Simulation summary

Task: estimate the DFT-PBEsol result for orthorhombic ordered TiSi$_{0.5}$Ge$_{0.5}$ in Pmmm (-0.75% biaxial strain in the (001) plane).
Answer: atomic volume 14.8 A^3/atom

Q: What does DFT-PBE give for SiC in Pmm2?
A: The atomic volume is 10.7 A^3/atom.
In experiments on SiC (R3m), the volume is 10.33 Å³/atom (diffraction).

Q: What does DFT-PBE give for InAl3P2As2 in Pm?
A: The atomic volume is 23.5 A^3/atom.

Task: estimate the r2SCAN+rVV10 result for trigonal GeGa$_4$Te$_7$ in P$\bar{3}$m1.
Answer: atomic volume 27.2 A^3/atom

Q: What does PET-OMat-S (machine-learned potential) give for CoAgSi2 in Pmn21?
A: The atomic volume is 15.2 A^3/atom.

Q: What does DFT-PBEsol give for Heusler Co$_2$MnGa (+4.5% uniaxial strain along [110])?
A: The atomic volume is 11.4 A^3/atom.

Task: estimate the LAK result for antifluorite Li$_2$O (+2% biaxial strain in the (111) plane).
Answer: atomic volume 8.1 A^3/atom
Measurements on unstrained Li2O (Fm-3m) find a volume of 8.23 Å³/atom (diffraction).

Task: estimate the DFT (LDA) result for rhombohedral PbHgSSe in R3m.
Answer: atomic volume 23.3 A^3/atom

Q: What does DFT-PBE give for monoclinic In$_2$GaN$_3$ in Cm (+1.2% uniaxial strain along [001])?
A: The atomic volume is 14.6 A^3/atom.

Q: What does PET-MAD-S 1.6 (machine-learned potential) give for monoclinic ordered W$_{0.75}$Mo$_{0.25}$Si$_2$ in P2/m (+1.5% biaxial strain in the (010) plane)?
A: The atomic volume is 13.7 A^3/atom.

Task: estimate the PET-OMat-S (machine-learned potential) result for monoclinic Pt$_2$PdNiSi$_4$ in Pm (-1.5% biaxial strain in the (010) plane).
Answer: atomic volume 14.3 A^3/atom

Task: estimate the MACE-MPA-0 (machine-learned potential) result for TiRuSi in Pnma (remark: doubtful: it relaxed to a cell whose proportions differ from the given one's by over 8%).
Answer: atomic volume 14.6 A^3/atom
Experiment gives TiRuSi (Ima2) a volume of 14.16 Å³/atom (diffraction).

Task: estimate the rev-vdW-DF2 result for hexagonal TiMo$_3$Te$_8$ in P$\bar{6}$m2.
Answer: atomic volume 25.7 A^3/atom

Task: estimate the DFT-r2SCAN result for tetragonal VWO$_5$ in I4mm.
Answer: atomic volume 16.4 A^3/atom

Q: What does DFT-PBEsol give for Ni3Sn2Bi2 in C2/m?
A: The atomic volume is 18.9 A^3/atom.

Task: estimate the DFT-PBE result for Hf3Al3C5 in P63/mmc (-1% biaxial strain in the (10-10) plane).
Answer: atomic volume 11.8 A^3/atom

Task: estimate the DFT (LDA) result for cubic Rb$_2$SnBr$_6$.
Answer: atomic volume 30.6 A^3/atom

Task: estimate the MACE-MPA-0 (machine-learned potential) result for Zn2SeTe in R3m.
Answer: atomic volume 26.7 A^3/atom

Q: What does MACE-MPA-0 (machine-learned potential) give for orthorhombic AgCd$_2$AlTe$_4$ in Pmm2?
A: The atomic volume is 34.6 A^3/atom.

Q: What does DFT-PBE give for rhombohedral ScAlO$_3$ in R3c?
A: The atomic volume is 10.0 A^3/atom.
In experiments on ScAlO3 (Pnma), the volume is 9.30 Å³/atom (283 K, diffraction).

Task: estimate the DFT-PBEsol result for trigonal YScInN$_3$ in P$\bar{3}$m1 (P-3m1 order with 33% unlike pairs).
Answer: atomic volume 12.6 A^3/atom

Q: What does PBE+D3(BJ) give for monoclinic GeMgO$_2$ in P2$_1$/m?
A: The atomic volume is 13.7 A^3/atom.

Task: estimate the PET-MAD-S 1.6 (machine-learned potential) result for orthorhombic Na$_9$Sn$_4$ in Cmcm (+3% biaxial strain in the (001) plane).
Answer: atomic volume 29.4 A^3/atom
In experiments on unstrained Na9Sn4 (Cmcm), the volume is 28.99 Å³/atom (diffraction).

Q: What does DFT (LDA) give for TaWC2 in C2/m?
A: The atomic volume is 10.5 A^3/atom.

Q: What does PET-OMAD-S+D3(BJ) (machine-learned potential) give for rhombohedral In$_3$GaPAs$_3$ in R3m?
A: The atomic volume is 25.4 A^3/atom.

Task: estimate the DFT-PBEsol result for tetragonal SrMgSi in P4/nmm.
Answer: atomic volume 25.2 A^3/atom

Task: estimate the PET-OMat-S (machine-learned potential) result for Zr3P2S3 in P-62m.
Answer: atomic volume 20.1 A^3/atom

Q: What does MACE-MPA-0+D3(BJ) (machine-learned potential) give for GaB3N2P2 in Imm2 (remark: doubtful: it relaxed to a cell whose proportions differ from the given one's by over 8%)?
A: The atomic volume is 13.7 A^3/atom.

Q: What does DFT-PBEsol give for VTaCSi in R3m?
A: The atomic volume is 12.6 A^3/atom.

Task: estimate the MACE-MPA-0 (machine-learned potential) result for trigonal FeCoNi in P3m1 (+2% uniaxial strain along [0001]).
Answer: atomic volume 11.4 A^3/atom

Q: What does rigid-ion Morse (force field) give for MgZn2O3 in R3?
A: The atomic volume is 11.8 A^3/atom.

Q: What does PBE+D4 give for hexagonal Na$_2$S in P6$_3$/mmc?
A: The atomic volume is 20.2 A^3/atom.
Experimentally, Na2S (Fm-3m) has a volume of 23.39 Å³/atom (diffraction).